Simulation summary

VTaC₂ (P-6m2, no. 187), external pressure of 3 GPa / DFT-LDA / D(EF) 0.408 states/eV per atom / ⟨vF⟩ 4.510 10⁵ m/s
PbSiP₂ (R3m, no. 160) / optB88-vdW / elastic stiffness constant C11 93.26 GPa / elastic stiffness constant C12 24.66 GPa / elastic stiffness constant C13 5.65 GPa / elastic stiffness constant C33 34.15 GPa / elastic stiffness constant C44 -6.79 GPa
GaP (R-3m), -1.6% biaxial strain in the (10-10) plane / mBJ (remark: doubtful) / effective mass of electrons 0.32 mₑ [measured: unstrained GaP (F-43m): electron mass 0.35 m_e (298 K)]
Al3Ni2 (R-3m), +1% uniaxial strain along [0001] / r2SCAN meta-GGA / mean density of states in a window of roughly ±0.2 eV centred on EF 0.615 states/eV per atom
dicopper tin trisulfide (Cu₂SnS₃) (Cm, no. 8) / DFT-LDA / calculated energy gap 0.00 eV
Ni₂CoRuSi₈ (P2/m, no. 10), (001) in-plane biaxial strain of -3% / PET-OMat-S (machine-learned potential) / atomic volume 13.4 A^3/atom
HfTi2Cr2N5 (R3m) / DFT (PBE) / net magnetization 0.41 μ_B/atom
Ba2ZrTiO6 (Amm2), -2% biaxial strain in the (100) plane / rigid-ion Morse (force field) (remark: doubtful) / total energy per atom referenced to zero strain 12.33 meV per atom / average in-plane normal stress (+ tensile, − compressive) -7.439 GPa
InBNP (P3m1, no. 156) / rev-vdW-DF2 / E_f -0.05 eV/atom
Zn₂SrN₂ (P2/m, no. 10) / rev-vdW-DF2 / atomic volume 15.0 A^3/atom
zinc-blende SiGe (F-43m) / revPBE / atomic volume 22.5 A^3/atom
SnSi3 (P-4m2), +1.5% biaxial strain in the (001) plane / DFT (PBE) / atomic volume 24.3 A^3/atom
AlScYN₃ (P3m1, no. 156), +1.6% [1-100] uniaxial strain / r²SCANh / calculated energy gap 1.42 eV
ordered Mo₀.₂₅W₀.₇₅S₀.₅Se₁.₅, 2D slab, biaxially strained in plane by +3% / PW91 (remark: doubtful) / valence band maximum below the vacuum level 5.19 eV
NbZr₃C₄ (R-3m, no. 166) / r2SCAN meta-GGA / mean density of states in a window of roughly ±0.2 eV centred on EF 0.248 states/eV per atom
Sn3Ge3N8 (Pm), -0.75% biaxial strain in the (001) plane / DFT (PBEsol) / d_max from Sn to its first coordination shell 2.105 Å / εzz (z normal to the (001) plane) 0.562 %
monoclinic barium bismuth oxide (C2/m, no. 12) / MACE-MPA-0 (machine-learned potential) / atomic volume 17.2 A^3/atom [measured: volume 16.51 Å³/atom (diffraction)]
fluorite-type Al2Cu (Fm-3m) / DFT-LDA / E_f -0.23 eV/atom [measured: Al2Cu (θ, I4/mcm): formation enthalpy -40.2 kJ/mol]
PbO (Cmc21), on the lattice of SnO / HSE06@PBE / calculated energy gap 2.41 eV [measured: unstrained PbO (tetragonal, P4/nmm): band gap 1.9 eV (indirect)]
Sn₂Ni₂CuAu₃ (Amm2, no. 38) / PET-OMat-S (machine-learned potential) / bulk modulus B0 95 GPa
ordered Hg₀.₅Zn₀.₅S₀.₅Se₀.₅ (P3m1, no. 156) / HSE06@PBE / calculated smallest valence-to-conduction band gap at the same k-point 1.174 eV
TaNbCo4 (F-43m), +1% uniaxial strain along [001] / DFT (PBEsol) / atomic volume 12.3 A^3/atom
H₂ZnO₂, 2D slab, biaxially strained in plane by +2% / HSE06 hybrid DFT / valence band maximum below the vacuum level 5.14 eV
CuAgAs₂S₂ (Pmn2₁, no. 31), (001) in-plane biaxial strain of -0.5% / DFT (PBE) / unit-cell parameter a 3.867 Å / unit-cell parameter b 11.82 Å / lattice parameter c 5.726 Å / mass per unit volume 4.891 g/cm3 / average distance from each atom to its closest neighbor 2.323 Å / shortest S–neighbor distance in the first coordination shell 2.249 Å